Li₃PS₄ (I-42m)
functional: DFT (r2SCAN)
remark: without LO-TO splitting
ω_max(Γ): 535 1/cm

Zr₄V₃CrGe₄ (C2/m), at 10 GPa
functional: PET-OMAD-S (machine-learned potential)
remark: without LO-TO splitting
ω_max(Γ): 329 1/cm

HfAg₂Au (I4/mmm)
functional: HSEsol
remark: without LO-TO splitting
ω_max(Γ): 171 1/cm

VRh (Cmmm), biaxially strained by +4.5% in the (100) plane
functional: vdW-DF
remark: without LO-TO splitting
ω_max(Γ): 287 1/cm

Hg2Ag3 (C2/m)
functional: DFT (PBEsol)
remark: without LO-TO splitting
ω_max(Γ): 130 1/cm

MnCo₂In (Fm-3m)
functional: HSEsol
remark: doubtful; without LO-TO splitting
ω_max(Γ): 233 1/cm

InAl₂N₃ (P3m1), at 1.5 GPa
functional: DFT (PBEsol)
remark: without LO-TO splitting
ω_max(Γ): 788 1/cm

Sc2Se3 (C2/c)
functional: DFT (PBEsol)
remark: without LO-TO splitting
ω_max(Γ): 304 1/cm

Ti₃Mn (Immm)
functional: DFT (r2SCAN)
remark: without LO-TO splitting
ω_max(Γ): 281 1/cm

BeAg2GeTe3Se (P1), +1.5% biaxial strain in the (001) plane
functional: hybrid DFT (HSE06)
remark: without LO-TO splitting
ω_max(Γ): 464 1/cm

BaPtGe₃ (I4mm)
functional: MACE-MPA-0 (machine-learned potential)
remark: without LO-TO splitting
ω_max(Γ): 184 1/cm

Sr₂ScNbO₆ (Fm-3m)
functional: BEEF-vdW
remark: without LO-TO splitting
ω_max(Γ): 816 1/cm

In₃AlAs₄ (R3m), +2.4% axial strain in the [11-20] direction
functional: PET-OMat-S+D3(BJ) (machine-learned potential)
remark: without LO-TO splitting
ω_max(Γ): 350 1/cm

YCuGe (P6₃mc)
functional: DFT (r2SCAN)
remark: doubtful; without LO-TO splitting
ω_max(Γ): 241 1/cm

RbLiSnCl₆ (P312), at 4 GPa
functional: r2SCAN+D3(BJ)
remark: without LO-TO splitting
ω_max(Γ): 355 1/cm

Rb₂ScGaBr₆ (R-3)
functional: WC
remark: without LO-TO splitting
ω_max(Γ): 225 1/cm

Ni₂AuGa (P4/mmm)
functional: HSE12s
remark: without LO-TO splitting
ω_max(Γ): 239 1/cm

Ruddlesden-Popper Sr₂TiO₄, +2.25% [001]/[110] shear strain
functional: DFT (r2SCAN)
remark: without LO-TO splitting
ω_max(Γ): 563 1/cm
experimental value: unstrained Sr2TiO4 (I4/mmm): highest zone-centre phonon 578 cm⁻¹ (powder, Raman)

MnIr₂Ga (P4/mmm)
functional: hybrid DFT (HSE06)
remark: without LO-TO splitting
ω_max(Γ): 276 1/cm

Sc₃Zn₂Ga (P-3m1)
functional: DFT (r2SCAN)
remark: without LO-TO splitting
ω_max(Γ): 237 1/cm

Ba₆Sr₂MgCa₃ (Imm2), +1.5% axial strain in the [100] direction
functional: DFT (r2SCAN)
remark: without LO-TO splitting
ω_max(Γ): 123 1/cm

AuCd₂InSe₄ (Cm)
functional: DFT (PBEsol)
remark: without LO-TO splitting
ω_max(Γ): 207 1/cm

β-cristobalite SiO2 (I-42d), +3% shear strain between [110] and [001]
functional: DFT (r2SCAN)
remark: without LO-TO splitting
ω_max(Γ): 1138 1/cm
experimental value: unstrained SiO2 (P42/mnm): highest zone-centre phonon 966.2 cm⁻¹ (Raman)

SrHfPdAs₂ (I-4m2)
functional: DFT (r2SCAN)
remark: without LO-TO splitting
ω_max(Γ): 212 1/cm